Computed values

compound, symmetry, case, observed, theory, remark, result
intermetallic Mg4AuSn, I422, -, -, DFT-HSE06, -, cell volume per atom 22.2 Å^3/atom
calcium peroxide, Cmcm, -, -, LDA+SOC, -, computed min. direct gap 2.963 eV
In4Bi, P-3m1, -0.8% uniaxial strain along [1-100], -, DFT-HSE06, -, computed Eg 0.00 eV
francium cesium lead fluoride (FrCsPb2F6), Fm-3m, -0.8% isotropic strain within the (111) plane, -, DFT-r2SCAN, without LO-TO splitting, ω_max(Γ) 430 cm^-1
intermetallic Y2ScCu3, P4/mmm, -, -, DFT-r2SCAN, -, lattice parameter a 3.388 angstrom; c-axis length 10.16 angstrom; mass per unit volume 5.887 g/cm^3; mean nearest-neighbour (NN) spacing 2.888 angstrom
Ga5Sb3N6As2, P3m1, -, -, DFT-r2SCAN, doubtful: this method may have relaxed the cell to another structure than the given one, cell volume per atom 17.5 Å^3/atom
InHBrI, R3m, -, -, HSE12, doubtful: the result may owe much to the strain of another method's geometry, computed Eg 0.00 eV
Hg3S2Se, Immm, -, -, MACE-MPA-0 (machine-learned potential), -, "modulus of rigidity (Hill average) 18.79 GPa; Young's modulus (Voigt–Reuss–Hill average) 51.16 GPa; Hill-averaged Poisson ratio 0.361; longitudinal sound velocity vl (polycrystalline) 3.095 km/s; speed of sound (shear waves, polycrystal) 1.442 km/s; Debye temperature ΘD from the average sound velocity 170.4 K"
intermetallic ScTaAl4, F-43m, -, -, DFT-HSE06, -, bulk modulus K 126 GPa
intermetallic V2PdCu, P4/mmm, -, -, DFT-PBEsol, -, formation energy from the elements -0.03 eV/atom
gold(III) phosphate, I-4, -, -, DFT-PBEsol, without LO-TO splitting, ω_max(Γ) 995 cm^-1
HfRhBi, F-43m, -, -, DFT-PBEsol, -, bulk modulus K 140 GPa
TaSi, Cmcm, -, -, OFR2, -, density of electronic states g(E) within roughly 0.2 eV on either side of the Fermi level 0.510 states/eV per atom; mean carrier speed at the Fermi energy 5.521 10⁵ m/s
TaMo3CN, Imm2, -, -, PET-OMAD-S (machine-learned potential), -, "modulus of rigidity (Hill average) 126.3 GPa; Young's modulus (Voigt–Reuss–Hill average) 326.6 GPa; Hill-averaged Poisson ratio 0.293; longitudinal sound velocity vl (polycrystalline) 6.228 km/s; speed of sound (shear waves, polycrystal) 3.371 km/s; Debye temperature ΘD from the average sound velocity 484.9 K"
sodium indium telluride (NaInTe2), R-3m, -, NaInTe2 (I4/mcm): volume = 31.53 Å³/atom (diffraction), DFT-PBEsol, -, cell volume per atom 29.7 Å^3/atom
intermetallic Ta2Mo, Fmmm, -, -, DFT-HSE06, -, computed Eg 0.00 eV
barium yttrium silver selenide (BaYAgSe3), Cmcm, -, -, optB86b-vdW, doubtful: it includes the strain energy of another functional's geometry, formation energy from the elements -1.62 eV/atom
ScAl3AsS3, Immm, -, -, DFT-r2SCAN, -, cell volume per atom 18.0 Å^3/atom
intermetallic CrRh, Pmma, -, -, SevenNet-l3i5 (machine-learned potential), -, lowest ω_opt(Γ) (< 0 if imaginary) 79.64 cm^-1
Ga2PAs, P3m1, +0.5% biaxial strain in the (0001) plane, "GaP0.5As0.5 (alloy, F-43m): smallest direct gap = 2.04 eV (polycrystal, 1e+17 carriers per cm³, 300 K, electroreflectance)", DFT-HSE06, -, computed min. direct gap 1.616 eV
TiNbZn2, P4/mmm, +2% uniaxial strain along [100], -, DFT-r2SCAN, -, computed Eg 0.00 eV
CdPtNiZn, I-4m2, -, -, DFT-r2SCAN, -, ρλ figure of merit for basal-plane transport 12.48 10⁻¹⁶ Ω m²; out-of-plane (c-axis) ρλ product 7.530 10⁻¹⁶ Ω m²
CaIn2Te4, I4/m, -, -, PET-OMAD-S (machine-learned potential), -, "c44 6.65 GPa; Hill-averaged Poisson ratio 0.293; longitudinal sound velocity vl (polycrystalline) 2.440 km/s; speed of sound (shear waves, polycrystal) 1.320 km/s; Debye temperature ΘD from the average sound velocity 134.5 K"
Hf2ZrSe2Te4, P3m1, [11-20] axis strained uniaxially by -1.6%, -, rVV10, without LO-TO splitting, ω_max(Γ) 226 cm^-1